Simulation summary

Ge3Si2 (#119) was studied in GGA-PBEsol, where its calculated widest DOS gap near the Fermi level EF equals 0.379 eV and its calculated ε(lowest unoccupied) − ε(highest occupied) equals 0.379 eV. Experimentally, Si0.4Ge0.6 (alloy, amorphous) has an optical gap of 1.41 eV (film, hydrogenated alloy). Within GGA-PBEsol, a neutral vacancy on the Zr sublattice in HfZrO4 (#109) (48-atom simulation cell) is found to have a calculated widest DOS gap near the Fermi level EF of 3.542 eV and a calculated ε(lowest unoccupied) − ε(highest occupied) of 0.000 eV. A substitutional Te impurity at the Cl site (6-fold site) in CsLiCl2 (#129) (1 out of 16) was studied in r²SCAN, where its calculated widest DOS gap near the Fermi level EF equals 4.059 eV and its calculated ε(lowest unoccupied) − ε(highest occupied) equals 0.000 eV. δ′-SrSiO3 (P21/c) was studied in optB88-vdW, where its calculated widest DOS gap near the Fermi level EF equals 4.902 eV and its calculated ε(lowest unoccupied) − ε(highest occupied) equals 4.902 eV. A substitutional N impurity at the O site (4-fold site) in Ba2LaSbO6 (#12) (1 out of 24) was studied in DD-RSH-CAM (remark: doubtful), where its calculated widest DOS gap near the Fermi level EF equals 3.993 eV. Ag2CuVTe4 (#111) was studied in HSE06, where its calculated widest DOS gap near the Fermi level EF equals 1.198 eV and its calculated ε(lowest unoccupied) − ε(highest occupied) equals 1.198 eV. A neutral Se-on-Hg antisite defect (next to 4 Te) in Hg2ZnSeTe2 (#156) (24-atom simulation cell) was studied in HSE06, where its calculated widest DOS gap near the Fermi level EF equals 0.405 eV, its calculated ε(lowest unoccupied) − ε(highest occupied) equals 0.405 eV, its total spin moment per cell equals 2 μ_B and its maximum local spin moment equals 0.586 μ_B. Within rev-vdW-DF2, a substitutional Mg impurity at the Al site (site 1 of 2) in defect chalcopyrite CdAl2Se4 (1 out of 10) is found to have a calculated widest DOS gap near the Fermi level EF of 1.944 eV and a calculated ε(lowest unoccupied) − ε(highest occupied) of 0.000 eV. When undoped CdAl2Se4 (I-4) is measured, the band gap is 3.08 eV (13 K, optical energy gap). A substitutional Nb impurity at the Se site in Na2H4NiSe2O10 (#2) (1 out of 4) was studied in r²SCAN (remark: doubtful), where its calculated widest DOS gap near the Fermi level EF equals 1.457 eV. A substitutional vanadium impurity at the S site in MgSO4 (#82) (1 out of 4) was studied in r²SCAN, where its calculated widest DOS gap near the Fermi level EF equals 4.178 eV and its calculated ε(lowest unoccupied) − ε(highest occupied) equals 0.000 eV. Within mBEEF, a substitutional W impurity at the Ga site in GaS (#166) (1 out of 14) (remark: doubtful) is found to have a calculated widest DOS gap near the Fermi level EF of 0.541 eV. As measured, GaS (3-layer polytype, R-3m) has a band gap of 2.55 eV (film, room-temperature photoluminescence). Within HSE06, a substitutional Sn impurity at the Bi site (site 2 of 3) in AgBi3O4Br2 (#38) (1 out of 9) is found to have a calculated widest DOS gap near the Fermi level EF of 1.317 eV, a calculated ε(lowest unoccupied) − ε(highest occupied) of 1.317 eV, a total spin moment per cell of 1 μ_B and a maximum local spin moment of 0.181 μ_B. Within HSE06+D3(BJ), a substitutional N impurity at the S site (4-fold site) in BiSbOS2 (#67) (1 out of 12) is found to have a calculated widest DOS gap near the Fermi level EF of 0.206 eV and a calculated ε(lowest unoccupied) − ε(highest occupied) of 0.000 eV. Ta substituting for Nb in GdNbO4 (C2/c) (1 in 4) was studied in DD-r2SCANH, where its calculated widest DOS gap near the Fermi level EF equals 5.717 eV, its calculated ε(lowest unoccupied) − ε(highest occupied) equals 5.717 eV, its total spin moment per cell equals 28 μ_B and its maximum local spin moment equals 6.955 μ_B. In the lab, undoped GdNbO4 (monoclinic fergusonite, C2/c) shows a band gap of 4.93 eV (powder, UV-vis diffuse reflectance). Within DD-r2SCANH, a substitutional C impurity at the Ge site (site 7 of 7) in SnSi6Ge7 (#8) (1 out of 21) is found to have a calculated widest DOS gap near the Fermi level EF of 0.775 eV and a calculated ε(lowest unoccupied) − ε(highest occupied) of 0.775 eV. K2MnH6 (#225) was studied in PBEsol+SOC, where its calculated widest DOS gap near the Fermi level EF equals 2.379 eV and its calculated ε(lowest unoccupied) − ε(highest occupied) equals 2.379 eV. Neutral F at an interstitial site in K4H2ClBr (#10) (32-atom simulation cell) was studied in HSE06, where its calculated widest DOS gap near the Fermi level EF equals 3.008 eV, its calculated ε(lowest unoccupied) − ε(highest occupied) equals 1.099 eV and its total spin moment per cell equals 1 μ_B. Within HISS, a neutral Si-on-Te antisite defect in a sheet of YSiTe3 (40-atom simulation cell) is found to have a calculated widest DOS gap near the Fermi level EF of 1.710 eV, a calculated ε(lowest unoccupied) − ε(highest occupied) of 1.710 eV, a total spin moment per cell of 2 μ_B and a maximum local spin moment of 0.585 μ_B. Within r²SCAN, a neutral Y-on-Sc antisite defect in YScAl2N4 (#12) (32-atom simulation cell) is found to have a calculated widest DOS gap near the Fermi level EF of 1.175 eV and a calculated ε(lowest unoccupied) − ε(highest occupied) of 1.175 eV. Within r²SCAN, MgCd2S3 (#156) is found to have a calculated widest DOS gap near the Fermi level EF of 1.963 eV and a calculated ε(lowest unoccupied) − ε(highest occupied) of 1.963 eV. BiRhF6 (R-3) was studied in HSE06 (remark: doubtful: it relaxed to a cell whose proportions differ from the given one's by over 8%), where its calculated widest DOS gap near the Fermi level EF equals 3.744 eV and its calculated ε(lowest unoccupied) − ε(highest occupied) equals 3.744 eV. A neutral Ga-on-In antisite defect (site 2 of 5) in In5Ga3P4As4 (#8) (32-atom simulation cell) was studied in GW (G0W0@r2SCAN), where its calculated widest DOS gap near the Fermi level EF equals 1.059 eV and its calculated ε(lowest unoccupied) − ε(highest occupied) equals 1.059 eV. Within HSE06, a substitutional Pt impurity at the Sn site in SnSb2Te4 (#166) (1 out of 4) (remark: doubtful: a hybrid seldom loses a moment, so this one has probably kept a false state from its start) is found to have a calculated widest DOS gap near the Fermi level EF of 0.215 eV, a calculated ε(lowest unoccupied) − ε(highest occupied) of 0.000 eV, a total spin moment per cell of 0.001 μ_B and a maximum local spin moment of 0.000 μ_B. ScSbO4 (#15) was studied in HSE06, where its calculated widest DOS gap near the Fermi level EF equals 4.346 eV and its calculated ε(lowest unoccupied) − ε(highest occupied) equals 4.346 eV. Within DD-RSH-CAM, Ir substituting for Sr (4-fold site) in SrHfO3 (Cmcm) (1 in 8) is found to have a calculated widest DOS gap near the Fermi level EF of 4.579 eV, a calculated ε(lowest unoccupied) − ε(highest occupied) of 4.579 eV, a total spin moment per cell of 3 μ_B and a maximum local spin moment of 2.464 μ_B. Experimentally, undoped SrHfO3 (cubic perovskite, Pm-3m) has a band gap of 6.1 eV. Within HSE12s, FrSrF3 (#221) is found to have a calculated widest DOS gap near the Fermi level EF of 8.529 eV and a calculated ε(lowest unoccupied) − ε(highest occupied) of 8.529 eV. Ga2Al4N3P3 (Cm) was studied in HSE06, where its calculated widest DOS gap near the Fermi level EF equals 1.084 eV and its calculated ε(lowest unoccupied) − ε(highest occupied) equals 1.084 eV. Mg14CoGe13O42 (#146) was studied in HSE06 (remark: doubtful), where its calculated widest DOS gap near the Fermi level EF equals 3.023 eV. Within MGGAC, a substitutional Ca impurity at the Ti site in half-Heusler TiPtGe (1 out of 8) is found to have a calculated widest DOS gap near the Fermi level EF of 0.900 eV and a calculated ε(lowest unoccupied) − ε(highest occupied) of 0.000 eV. MgC2 (P42/mnm) was studied in DD-r2SCANH, where its calculated widest DOS gap near the Fermi level EF equals 4.803 eV and its calculated ε(lowest unoccupied) − ε(highest occupied) equals 4.803 eV. A substitutional Ni impurity at the Si site (site 5 of 5) in SiC (#156) (1 out of 35) was studied in r²SCAN, where its calculated widest DOS gap near the Fermi level EF equals 0.794 eV and its calculated ε(lowest unoccupied) − ε(highest occupied) equals 0.000 eV. Experimentally, undoped SiC (4H, P63mc) has a band gap of 3.26 eV (indirect). Within HSE06, a substitutional Ga impurity at the Sb site (next to 6 Se) in Sb2Se2Te (#160) (1 out of 14) is found to have a calculated widest DOS gap near the Fermi level EF of 0.658 eV and a calculated ε(lowest unoccupied) − ε(highest occupied) of 0.658 eV.